First-principles data

Ba3Hf2O7 [I4/mmm] / r²SCAN0 / computed electronic band gap 6.2 eV
ordered InAs0.25P0.75 [Amm2], (1 1 1) surface / DFT-r2SCAN / surface formation energy 0.8 J/m^2
Ge2Te3 [R-3m] / vdW-DF3-opt2 / net spin moment 0.0 Bohr magnetons per atom
CaMgS2 [R-3m] / AMSET without the carriers' screening of phonons (r²SCAN's bands fitted to HSE06's, with spin-orbit coupling) / AMSET-calculated electron mobility μe at 600 K 15 cm²/(V s) / AMSET power factor at 600 K and optimal electron doping 8.2 μW/(cm K²) / S (AMSET, ne = 10¹⁹ cm⁻³, T = 600 K) -372 μV/K / maximum n-type thermoelectric figure of merit at 600 K for an assumed κL 0.35 / AMSET electron mobility along the second-best axis at 600 K 15 cm²/(V s) / 1/τ_POP (electrons, pure crystal, 600 K) 258.5 per ps
FeP4 [C2221] / r²SCAN with spin-orbit coupling / VB-edge spin splitting Δv from r2SCAN 25 meV / spin splitting at the bottom of the conduction band with the r2SCAN meta-GGA 21 meV / valley splitting Δv of the valence band edge at the r²SCAN level 25 meV
alpha-Ta5Si3 / r²SCAN, for the best-conducting or the mean polarisation (remark: above a zero of ε1 at 0.92 eV that is too damped to count) / lowest plasmon energy for the most conductive or the average polarisation 21.18 eV
ordered Ta0.5Nb0.5WS4 [Pmm2] / DFT-HSE06 / theoretical density 6.03 g/cm3 / energy relative to the most stable decomposition products 30 meV per atom
CaBe2As2 [P-3m1], temperature: 300, mass of: Be, mass: 24.3 / Boltzmann equation in r²SCAN, with Be's mass set to 24.3 / relative coherence contribution to the lattice thermal conductivity at 300 K (BTE, r2SCAN, one element's mass changed) 0.90 % / Γ_4ph/Γ_total of heat-carrying phonons at 300 K (r2SCAN, BTE, mass of one element changed) 7.6 % / mean free path above which phonons carry half of the heat at 300 K (Boltzmann transport equation, r²SCAN, altered mass for one element) 27.1 nm / κL along a at 300 K (BTE, r2SCAN, one element's mass modified) 16.73 W/(m K) / phonon thermal conductivity along the b axis at T = 300 K from r²SCAN Boltzmann transport calculations with the mass of one atomic species modified 16.73 W/(m K) / phonon thermal conductivity in the c direction at 300 K from the BTE with r2SCAN force constants and one element assigned a different mass 8.66 W/(m K)
ordered GaAl2O5 [Pnnm] / DFT-r2SCAN / net spin moment 0.0 Bohr magnetons per atom
Li5NbO5 [P-1] / DFT-HSE06 / net spin moment 0.0 Bohr magnetons per atom
alpha-Bi2Ti4O11 / DFT-r2SCAN / volume per atom 12 A^3/atom [expt.: volume 12.19 Å³/atom (diffraction)]
CrSbO4 [Cmmm] / Boltzmann equation in r²SCAN+U / κC/(κP + κC) at T = 300 K (r2SCAN+U phonon BTE) 0.32 % / r2SCAN+U BTE mode-averaged phonon linewidth normalized by frequency at 300 K 0.59 %
V3GaC [Cmcm] / DFT-r2SCAN / r2SCAN square-wire resistivity ρ (w = 8 nm, T = 300 K) 70.3 μΩ cm
CdO [Fm-3m] / DFT-r2SCAN / phonon MFP at 50% of cumulative κL at 300 K from the Boltzmann transport equation with r2SCAN 60.2 nm / Γ_4ph/Γ_total of heat-carrying phonons at 300 K (r2SCAN, BTE) 22.1 %
Ag2ZnSiSeS3 [Cm] / DD-RSH-CAM with spin-orbit coupling / computed Eg^dir − Eg (DD-RSH-CAM) 0.15 eV
Mn3Si [Fm-3m], (111) surface / DFT-r2SCAN / surface formation energy 1.7 J/m^2